Benchmark for Sr2Pb (Pnma)

Volume
- calculated, PBEsol: 37.57 Å³/atom
- calculated, r2SCAN: 39.12 Å³/atom
- calculated, PBE: 39.83 Å³/atom
- calculated, PET-OMat-S (machine-learned potential): 39.91 Å³/atom
- calculated, r2SCAN+rVV10: 38.32 Å³/atom
- calculated, HSE06: 39.36 Å³/atom
- experiment: 38.47 Å³/atom (diffraction)